DFT results

Calculations on Sc3Sb2Te (P6_3/mmc) with MACE-MPA-0 (machine-learned potential) yield a compression modulus of 63 GPa.

With r2SCAN, we obtain for Ag4Si2TeSe5 (Cm) a length of lattice vector a of 7.478 angstrom, a unit-cell parameter b of 12.22 angstrom, a c-axis length of 7.474 angstrom, a mass per unit volume of 5.439 g cm⁻³, a mean nearest-neighbour distance of 2.416 angstrom and a conventional-cell β of 115.4 deg.

With PBEsol, we obtain for BaCa3Rh6Cu2 (R3m) (ε_[0001] = -3.6%, uniaxial) a density of electronic states g(E) within roughly 0.4 eV on either side of the Fermi level of 0.904 states/eV per atom, a strain energy of 10.21 meV/atom and a tension-positive uniaxial stress of -5.331 GPa.

With r2SCAN, we obtain for sodium carbodiimide (C2/m) (+2% equibiaxial strain in (001), other strain components zero) an electron effective mass m* of 0.70 mₑ.

Calculations on TiVHf2S8 (P-3m1) with HSE06+D3(BJ) (remark: doubtful: the gap is so narrow that the bands may be inverted) yield an electron effective mass m* of 0.11 mₑ.

With HSE06+D3(BJ), we obtain for HgTe (P-3m1) an atomic volume of 31.8 A^3/atom. Measurements on HgTe (F-43m) find a volume of 34.01 Å³/atom (diffraction).

Calculations on BaRuPF (P4/nmm) (ε_[100] = -1%, uniaxial) with r2SCAN yield a computed bandgap of 0.00 eV.

With BEEF-vdW, we obtain for Pb5SnZnSe7 (R3m) (ε_[0001] = +1%, uniaxial) a strain energy of 0.117 meV/atom and a tension-positive uniaxial stress of 0.164 GPa.

With HSE06, we obtain for InGa3P4 (P3m1) a computed bandgap of 1.71 eV.

With GFN1-xTB (tight binding), we obtain for Ga4SbN3 (P6_3mc) an elastic tensor component C44 of 32.40 GPa, a ν (Hill average) of 0.315, a longitudinal sound speed in the polycrystalline material of 4.628 km s⁻¹, an aggregate shear-wave velocity V_S of 2.405 km s⁻¹ and a Debye temperature derived from elastic moduli of 317.4 K.

With TM, we obtain for NbMo3SSe7 (Pm) (remark: doubtful: it includes the strain energy of another functional's geometry) an E_f of -0.80 eV per atom.

With r2SCAN, we obtain for Cs2AlF6 (P-3m1) (P = 15 GPa) an elastic tensor component C33 of 122.9 GPa, an elastic tensor component C44 of 36.90 GPa, a ν (Hill average) of 0.386, a longitudinal sound speed in the polycrystalline material of 4.890 km s⁻¹, an aggregate shear-wave velocity V_S of 2.105 km s⁻¹ and a Debye temperature derived from elastic moduli of 298.6 K.

With PBEsol, we obtain for Mn2CoGa3 (P4/mmm) a net magnetic moment μ of 0.00 μ_B/atom.

With PBEsol, we obtain for LuVN2 (P6_3/mmc) an elastic tensor component C44 of 173.9 GPa, a ν (Hill average) of 0.224, a longitudinal sound speed in the polycrystalline material of 6.922 km s⁻¹, an aggregate shear-wave velocity V_S of 4.127 km s⁻¹ and a Debye temperature derived from elastic moduli of 623.4 K.

Calculations on MnFe2Ni8 (C2/m) (+3.6% uniaxial strain along [100]) with TM yield a density of electronic states g(E) within roughly 0.4 eV on either side of the Fermi level of 0.928 states/eV per atom, a degree of spin polarisation around E_F of -47.07 % and a maximum spin magnetic moment on a single atom of 3.292 μB.

Calculations on Ruddlesden–Popper SRO327 (I4/mmm) with PBEsol yield a net magnetic moment μ of 0.29 μ_B/atom.

With PBEsol, we obtain for PdGe4 (Ccce) a mass per unit volume of 7.515 g cm⁻³, a mean nearest-neighbour distance of 2.578 angstrom, a length of lattice vector a of 5.879 angstrom, a unit-cell parameter b of 10.18 angstrom, a c-axis length of 5.860 angstrom and an average distance from the Ge site to its 2 nearest neighbors of 2.582 angstrom.

With r2SCAN, we obtain for ZrNiGe (Pnma) (-1% uniaxial strain along [010]) a length of lattice vector a of 6.578 angstrom, a unit-cell parameter b of 3.841 angstrom, a c-axis length of 7.355 angstrom, a mass per unit volume of 7.955 g cm⁻³, a mean nearest-neighbour distance of 2.512 angstrom and a minimum first-shell distance around Zr of 2.744 angstrom. When ZrNiGe (Pnma) is measured, a = 6.553, b = 3.883, c = 7.36 Å (quoted from experiment, on the paper's own axes).

With PBEsol, we obtain for NaTaO2 (P63/mmc) an atomic volume of 10.8 A^3/atom.

With PBEsol, we obtain for Co4PtPd4 (I4/mmm) (with the lattice vectors of Co4PtNi4) a density of electronic states g(E) within roughly 0.2 eV on either side of the Fermi level of 0.738 states/eV per atom, a degree of spin polarisation around E_F of -38.86 % and a maximum spin magnetic moment on a single atom of 1.668 μB.

Calculations on Ba2YAgO4 (P4/mmm) (P = 5 GPa) with HSE06 yield a volume change of -5.428 %.

Calculations on BaCu2O3 (Cmmm) with HSE06 (remark: doubtful: it includes the strain energy of another functional's geometry) yield an E_f of -1.25 eV per atom.

Calculations on BaNiIrSi2 (I-4m2) with r2SCAN yield an E_f of -0.69 eV per atom.

With PET-OMat-S (machine-learned potential), we obtain for Mo2RhCu5 (Amm2) an E_f of 0.25 eV per atom.

With r2SCAN, we obtain for IrNiCu2Ag3 (Cm) a density of electronic states g(E) within roughly 0.2 eV on either side of the Fermi level of 0.613 states/eV per atom.

Calculations on Cd3Mg2Se4Te (Imm2) with r2SCAN yield an E_f of -0.99 eV per atom.

Calculations on ZrNi2Si2 (I4/mmm) (+2% equibiaxial strain in (001), other strain components zero) with TM yield a density of electronic states g(E) within roughly 0.2 eV on either side of the Fermi level of 0.571 states/eV per atom, a strain energy of 12.01 meV/atom and a mean in-plane stress (negative in compression) of 7.399 GPa.

Calculations on MgSn5O6 (P4mm) ((001) biaxial strain, ε = -2%) with r2SCAN (remark: doubtful: the gap is so narrow that the bands may be inverted) yield an electron effective mass m* of 0.37 mₑ.

Calculations on MoCr3Al2C2 (P3m1) with HSE06 (remark: without LO-TO splitting) yield a highest optical phonon frequency at Γ of 733 1/cm.

With r2SCAN, we obtain for CeAgCd2 (Pm-3m) (remark: doubtful: it includes the strain energy of another functional's geometry) a total energy with respect to the Fm-3m-ordered phase of 90.35 meV/atom.

Calculations on Ba2Sc3GaO8 (P3) with HSE06 yield a computed lowest direct bandgap of 4.916 eV.

With TM, we obtain for MgPt4Ni2Pd2 (Imm2) a net magnetic moment μ of 0.27 μ_B/atom.